Calculated properties

A neutral germanium monovacancy in trigonal Sn₂GeSi (P-3m1, trigonal) (calculated in a cell of 32 atoms) was studied in PBEsol, where its density of states within about 0.4 eV of the Fermi level equals 0.286 states/eV per atom.

tetragonal IrNi₅Zn₄ (P4/mmm, tetragonal) was studied in PET-OMat-S (machine-learned potential), where its shear modulus (Hill average) equals 73.13 GPa, its Young's modulus (Hill average) equals 191.2 GPa, its elastic constant C11 equals 261.4 GPa, its elastic constant C12 equals 101.6 GPa, its elastic constant C13 equals 142.5 GPa and its elastic constant C33 equals 194.2 GPa.

A (101)-oriented slab of BaRu₂As₂ (slab thickness of about 8 Å, surface indexed in the ordered cell) was studied in WC, where its work function equals 4.22 eV.

The (11-20) surface of trigonal In₂GaNSb₂ (P3m1, trigonal) (4.1 Å thick) was studied in PBEsol, where its electron affinity equals 3.71 eV.

Phosphorus incorporated on the germanium sublattice (next to 4 Si) in tetragonal SnSiGe₂ (P-4m2, tetragonal) (1-in-16 replacement) was studied in GAM (remark: doubtful), where its substitution energy equals 0.59 eV.

Within r2SCAN, a neutral As interstitial in In2Ga5PAs6 (R3m) (42-atom cell, from the pure elements) is found to have a formation energy of 3.06 eV.

The (010) surface of orthorhombic MgCN₂ (Pnma, orthorhombic) (4.9 Å thick) was studied in r²SCAN+rVV10, where its ionization potential equals 5.33 eV.

rhombohedral Sc₄PtNi₃ (R-3m, rhombohedral) was studied in HSE12s, where its theoretical band gap equals 0.00 eV.

tetragonal CaIrAl₆ (P4/mmm, tetragonal) was studied in SevenNet-0 (machine-learned potential), where its bulk modulus equals 84 GPa.

A (001)-oriented slab of RaCrS₂ (thickness ≈ 9 Å, indices referred to the ordered cell, O substituted for the outermost S) was studied in HSEsol (remark: doubtful: this k-mesh is coarse for a metal), where its work function equals 1.48 eV.

S substituting for O in zircon-type ScVO4 (I41/amd) (1 in 24) was studied in HSE06, where its theoretical widest gap near the Fermi level equals 3.203 eV and its theoretical gap between filled and empty levels equals 3.203 eV. Measurements on undoped ScVO4 (I41/amd) find an optical gap of 3.49 eV (77 K, lowest band of the luminescence excitation spectrum).

Neutral antisite tantalum on the iridium sublattice in hexagonal Zr₂Ta₃Ir (P6₃/mmc, hexagonal) (calculated in a cell of 36 atoms) was studied in r2SCAN (remark: doubtful: the result may have an error that comes from the set-up or the analysis), where its mean outward shift of the defect site's first shell of neighbours equals 0.046 Å.

Within HSE06, H substituting for O in alpha-PbO2 (Pbcn) (1 in 16) is found to have a theoretical widest gap near the Fermi level of 1.016 eV and a theoretical gap between filled and empty levels of 0.000 eV. Experiment gives undoped PbO2 (β, P42/mnm) an optical gap of 1.7 eV.

Within HSE06, tetragonal Ca₂MgAg₄Al₃ (P-4m2, tetragonal) is found to have a density of states within about 0.4 eV of the Fermi level of 0.405 states/eV per atom.

monoclinic Mo₃WReS₉Te (Cm, monoclinic) was studied in HSE06+D3(BJ), where its density of states within about 0.4 eV of the Fermi level equals 0.216 states/eV per atom, its spin polarisation near the Fermi level equals 17.45 %, its largest spin moment on one atom equals 0.558 μB and its energy of mixing from Mo4ReS9Te and W4ReS9Te in the Cm structure equals -3.309 meV/atom.

Zn substituting for Ga in Pt4GaSi (P4/mmm) (1 in 4) was studied in HSE06, where its density of states within about 0.4 eV of the Fermi level equals 0.162 states/eV per atom.

Zr substituting for Hf (site 5 of 5) in Hf5Ti2C3N4 (R3m) (20% Zr) was studied in optB88-vdW, where its density of states within about 0.4 eV of the Fermi level equals 0.279 states/eV per atom.

Within r²SCAN+rVV10, In3Ga2PAs4 (Cm) (remark: doubtful: it includes the strain energy of another functional's geometry) is found to have a formation energy of -0.38 eV per atom.

Within HSE06, a (010) film of Mg3In2Ga (about 14 Å thick ({110} on the underlying tetragonal axes), with Ge for the outermost Ga) (remark: doubtful) is found to have a work function of 3.76 eV.

Within r2SCAN, a neutral scandium monovacancy in rhombohedral ScCr₂AlO₆ (R3, rhombohedral) (40-atom supercell, elemental reference states) (remark: doubtful) is found to have a formation energy of 9.45 eV.

A neutral Al vacancy (site 2 of 2) in ScAl5N6 (P31m) (36-atom cell) was studied in HLE17, where its net spin moment of the cell equals 3 μB and its largest spin moment on one atom equals 0.578 μB.

Zn substituting for Al (site 5 of 5) in Ni2Al9 (P21/c) (1 in 36) was studied in HSE06, where its density of states within about 0.4 eV of the Fermi level equals 0.269 states/eV per atom.

Within r2SCAN, the (11-20) surface of NaLi2LaP2 (P-3m1) (10.7 Å film) is found to have a theoretical smallest direct gap of 1.444 eV.

The (110) surface of cubic VRuIrGa (F-43m, cubic) (6.4 Å thick) was studied in PBEsol, where its work function equals 4.81 eV.

Within rMS-RPBEl, a neutral antimony monovacancy in cubic RhZnSb (F-43m, cubic) (calculated in a cell of 24 atoms) is found to have a density of states within about 0.4 eV of the Fermi level of 0.520 states/eV per atom.

Within PBEsol, neutral antisite silver on the potassium sublattice in trigonal K₂AgCoH₆ (P-3m1, trigonal) (30-atom supercell, elemental reference states) is found to have a formation energy of 1.96 eV.

Within GW (G0W0@HSE06), Fe substituting for Ca in scheelite-type CaMoO4 (I41/a) (1 in 4) is found to have a theoretical widest gap near the Fermi level of 4.157 eV and a theoretical gap between filled and empty levels of 4.157 eV. Measurements on undoped CaMoO4 (tetragonal scheelite, I41/a) find a band gap of 4.5 eV (single crystal, optical absorption).

The (10-10) surface of ZrPd4Al3 (R-3m) (3.8 Å film) was studied in PBEsol, where its density of states within about 0.2 eV of the Fermi level equals 0.676 states/eV per atom.

The (001) surface of monoclinic Ti₃Cu₂Al₄ (C2/m, monoclinic) (20.3 Å thick) was studied in BEEF-vdW (remark: doubtful: it includes the strain energy of another functional's geometry), where its surface energy equals 1.71 J/m².

Neutral antisite arsenic on the gallium sublattice (site 2 of 2) in orthorhombic GaBAs₂ (Fmm2, orthorhombic) (calculated in a cell of 32 atoms) was studied in SCAN, where its theoretical widest gap near the Fermi level equals 0.502 eV and its theoretical gap between filled and empty levels equals 0.502 eV.

The (110) surface of NbFe4Pt5 (P4/mmm) (7.7 Å film) was studied in HSE06, where its theoretical band gap equals 0.00 eV.

A neutral tin monovacancy (site 4 of 4) in tetragonal Sn₈GeSi₇ (P-4, tetragonal) (32-atom supercell, elemental reference states) was studied in PET-OMAD-S (machine-learned potential), where its formation energy equals 1.40 eV.